First-principles data

r²SCAN+rVV10 gives an Al_Mn center in HMnOCl (Cmc2₁) (substitution level 1/8) a cell spin magnetic moment of 4 μB and a largest single-site spin moment (m_max) of 4.376 μB.

PBEsol+D3 gives a V_P (q = 0) center (site 1 of 2) in Al₃N₂P (Cm) (36-atom simulation cell) a cell spin magnetic moment of 0.974 μB and a largest single-site spin moment (m_max) of 0.254 μB.

r2SCAN predicts that GaZnMn₄C₂ (P6̄m2) (remark: doubtful) has a formation enthalpy of -0.2 eV atom⁻¹.

HSE06 gives a N_S center (site 2 of 6) in SnMo₃S₆Se₂ (P3m1) (substitution level 1/18) (remark: doubtful: it includes the strain energy of another functional's geometry) a substitutional energy of 2.5 eV.

SevenNet-0 (machine-learned potential) predicts that LiCsTeCl₆ (P312) (remark: without LO-TO splitting) has a top zone-centre optical mode of 267 1/cm.

Experiment gives LiFeW2O8 (C2/c) an ordered moment of 4.2 μB (for Fe, give or take 0.1, the amplitude of a nearly circular cycloid, at 5 K, by neutron diffraction, on a powder). PBE0-1/3 gives LiFeW2O8 (C2/c) (remark: not the ground state) a theoretical widest gap in the density of states around EF of 5.368 eV, a theoretical highest occupied to lowest unoccupied eigenvalue gap of 5.368 eV and a largest single-site spin moment (m_max) of 4.243 μB.

HISS predicts that InZnF₅ (C2/c) has a theoretical widest gap in the density of states around EF of 6.677 eV and a theoretical highest occupied to lowest unoccupied eigenvalue gap of 6.677 eV.

HSE06 gives a (010)-oriented PdY₂Ge surface (Amm2) (thickness t = 5.8 Å) a WF of 3.7 eV.

PBEsol gives AgCo₅Ti₄ (P4/mmm) an atomic volume of 13 A^3/atom.

PBEsol predicts that a V_Zr (q = 0) center in Pd₉Zr₂Mg (P4/mmm) (24-atom simulation cell) has a N(E) within ~0.4 eV of EF of 0.807 states/eV per atom.

PBEsol predicts that a (101)-oriented NiPd₅ surface (P4/mmm) (thickness t = 10.6 Å) has a magnetic moment of 0.4 μB per atom.

HSE06 gives Pt₃Ca₂Sb (R3̄m) a N(E) within ~0.4 eV of EF of 0.351 states/eV per atom.

r²SCAN+SOC gives a Hf_Zr center (site 1 of 2) in Ti₂WZr₂C₅ (R3m) (substitution level 1/8) a N(E) within ~0.4 eV of EF of 0.235 states/eV per atom.

LDA predicts that a neutral Zr-on-Ag antisite (site 2 of 2) in Cs2Ag2ZrS3Se (P1) (36-atom cell) has a cell spin magnetic moment of 0.988 μB and a largest single-site spin moment (m_max) of 0.447 μB.

PBEsol predicts that a Mn_Ru center in Al₄Cu₂Ir₂Ru (C2) (substitution level 1/4) has a substitutional energy of -0.8 eV.

PBEsol predicts that WNb₃ (R3̄m) has an elastic stiffness coefficient c13 of 195.0 GPa, an elastic stiffness coefficient c33 of 265.9 GPa, an elastic stiffness coefficient c44 of 54.40 GPa, a ν (Hill average) of 0.412, a polycrystalline longitudinal sound velocity of 4.860 km s⁻¹ and a vt (polycrystal) of 1.884 km s⁻¹.

HISS predicts that a (100)-oriented SnCd₄Se₅ surface (I4/mmm) (thickness t = 8.1 Å) has a theoretical lowest direct band-gap energy E_dir of 2.040 eV.

r2SCAN gives a (112̄0)-oriented HgCd₃Te₄ surface (P3m1) (thickness t = 9.2 Å) a surface formation energy of 0.2 J/m^2.

HSE06 predicts that a V_Si (q = 0) center (site 4 of 5) in Si₅C₇ (Pm) (24-atom simulation cell) has a theoretical widest gap in the density of states around EF of 1.779 eV and a theoretical highest occupied to lowest unoccupied eigenvalue gap of 1.779 eV.

PBEsol gives a V_S (q = 0) center (site 3 of 6) in a sheet of Hf₂S₃Se (36-atom simulation cell) a theoretical widest gap in the density of states around EF of 1.091 eV and a theoretical highest occupied to lowest unoccupied eigenvalue gap of 0.000 eV.

PBEsol gives the (100) surface of PrCo2Si2 (I4/mmm) (5.8 Å film) a surface formation energy of 2.1 J/m^2.

PBEsol gives GaRh₂CaGe (P4/nmm) a N(E) within ~0.2 eV of EF of 0.396 states/eV per atom, a Hill-averaged shear modulus GH of 36.90 GPa, a VRH Young's modulus of 100.8 GPa, an elastic stiffness coefficient c11 of 167.5 GPa, an elastic stiffness coefficient c12 of 88.16 GPa and an elastic stiffness coefficient c13 of 114.5 GPa.

Experimentally, bulk ZnTe (zincblende, F-43m) has a band gap of 2.3 eV. HSE06@PBE gives a (110) slab of zinc telluride (ZnTe) (F4̄3m) (thickness t = 17.1 Å) a theoretical lowest direct band-gap energy E_dir of 2.361 eV.

HSE06 predicts that the (11-20) surface of Ti4AlSiN2 (P-6m2) (7.4 Å film) (remark: doubtful: it includes the strain energy of another functional's geometry) has a surface formation energy of 2.3 J/m^2.